Computed values

We ran r2SCAN on Be4ZrN4 (P2/c, #13) and found that its volume is 8.6 Å^3/atom. We ran r2SCAN+rVV10 on CaPTe3 (R-3, #148) and found that its volume is 33.1 Å^3/atom. When LiCaH3 (P63/mmc, #194) is calculated with r2SCAN+rVV10, the volume is 12.2 Å^3/atom. We ran r2SCAN+rVV10 on Mg8In11Sn8As27 (I-4m2) and found that its volume is 27.7 Å^3/atom. When K6Mo2O9 (P-3m1, #164) is calculated with r2SCAN, the volume is 20.6 Å^3/atom. We ran HSE06+D3 on KW2O4F5 (P2/c, #13) and found that its volume is 14.3 Å^3/atom. When Mg7Sn8GeF48 (R-3, #148) is calculated with r2SCAN, the volume is 13.6 Å^3/atom. We ran r2SCANh on SrIr2As2 (P3221, #154) and found that its volume is 20.5 Å^3/atom. We ran r2SCAN on Ca18HfSn11O42 (P1, #1) and found that its volume is 13.1 Å^3/atom. When SnNb2SeS4 (P-1, #2) is calculated with r2SCAN+rVV10, the volume is 21.7 Å^3/atom. When RbY3F10 (Fm-3m) is calculated with r2SCAN+rVV10, the volume is 13.7 Å^3/atom. As measured, RbY3F10 (P63mc) has a volume of 13.91 Å³/atom (293 K, diffraction). When SrBe(PO4)(OH) (P21/c) is calculated with HSE06, the volume is 11.0 Å^3/atom. When LiTaB3 (R-3m) is calculated with r2SCAN+rVV10, the volume is 10.3 Å^3/atom. We ran r2SCAN on Co2RhPt (P4/mmm, #123) and found that its volume is 13.1 Å^3/atom. When Al13O20 (C2/m, #12) is calculated with r2SCAN, the volume is 9.5 Å^3/atom. When Y11PaTa3MoO28 (P2, #3) is calculated with r2SCAN, the volume is 13.2 Å^3/atom. We ran r2SCAN+rVV10 on KNaIn2F6 (Pc, #7) and found that its volume is 15.5 Å^3/atom. When Y6Pt7Ag (R-3, #148) is calculated with MS2, the volume is 20.3 Å^3/atom. When Li7MgCd4AlGe3O16 (P1, #1) is calculated with HSEsol, the volume is 11.4 Å^3/atom. When Pb2Mn5O12 (C2/m, #12) is calculated with r2SCAN+U+rVV10, the volume is 13.1 Å^3/atom. We ran r2SCAN on barium ruthenate (P63/mmc, #194) and found that its volume is 14.0 Å^3/atom. In the lab, BaRuO3 (R-3m) shows a volume of 13.78 Å³/atom (diffraction). We ran r2SCAN on LiTiW3Si8N16 (P-6m2, #187) and found that its volume is 10.7 Å^3/atom. We ran r2SCAN+rVV10 on aluminum monotelluride (C2/m, #12) and found that its volume is 31.9 Å^3/atom. We ran r2SCAN on Ba3ZnNb32O56 (P1, #1) and found that its volume is 12.5 Å^3/atom. We ran r2SCAN on AcGaO3 (Imma, #74) and found that its volume is 12.3 Å^3/atom. We ran r2SCAN on Fe3RuPd12 (P4/mmm, #123) and found that its volume is 14.5 Å^3/atom. When CaLa8Pd6 (R-3, #148) is calculated with r2SCAN, the volume is 28.1 Å^3/atom. We ran HSE06 on cadmium metaborate (I-4, #82) and found that its volume is 9.2 Å^3/atom. When SrIr4Al2Si2 (P4/nmm, #129) is calculated with r2SCAN, the volume is 15.8 Å^3/atom. We ran r2SCAN on AcInO3 (P63cm, #185) and found that its volume is 16.8 Å^3/atom. When UZr3C4 (I4132) is calculated with r2SCAN, the volume is 13.7 Å^3/atom. We ran r2SCAN on BiIn2O3F3 (Pca21, #29) and found that its volume is 13.4 Å^3/atom.